DFT results

MoIr3 (P63/mmc) by HISS → mean atomic volume 14.0 Å3/atom [experiment: volume = 14.29 Å³/atom (diffraction)]